Computed values

With B3LYP, we obtain for Zn2In2S5 [R3m] (on the r2SCAN+rVV10 structure) a calculated minimum direct band gap of 1.11 eV. In the lab, it shows a band gap of 2.5 eV (IIIa, 300 K, direct, E perpendicular to c, reflection).
With HSE06 with spin-orbit coupling, we obtain for chalcopyrite cadmium tin arsenide (on the r2SCAN+rVV10 structure) a calculated minimum direct band gap of 0.19 eV. In the lab, it shows a band gap of 0.26 eV (chalcopyrite, 0 K).
With rev-vdW-DF2, we obtain for Cs3Cu2I5 [Pnma] a calculated minimum direct band gap of 2.43 eV. Experiment gives it a band gap of 3.8 eV (single crystal).
With r²SCAN, we obtain for CaTe2O5 [P2_1/c] a calculated minimum direct band gap of 3.97 eV.
Calculations on manganese(II) iodide [P-3m1] (on the r2SCAN+U+rVV10 structure) with PBE0 yield a calculated minimum direct band gap of 4.24 eV. When MnI2 (P-3m1) is measured, the band gap is 4.4 eV (film, 1 layer, scanning tunnelling microscopy and spectroscopy).
With r2SCAN0, we obtain for P-phase NaNbO3 [Pbcm] a calculated minimum direct band gap of 5.03 eV. Experimentally, it has a smallest direct gap of 4.45 eV (295 K, spectroscopic ellipsometry).
With r2SCAN0, we obtain for wurtzite zinc sulfide [P6_3mc] (on the r2SCAN structure) a calculated minimum direct band gap of 4.46 eV. In the lab, it shows a band gap of 3.91 eV (2H, 2 K, gap at Gamma).
With HSE06+D3, we obtain for Cu3CdTi4O12 [Im-3] a calculated minimum direct band gap of 3.41 eV.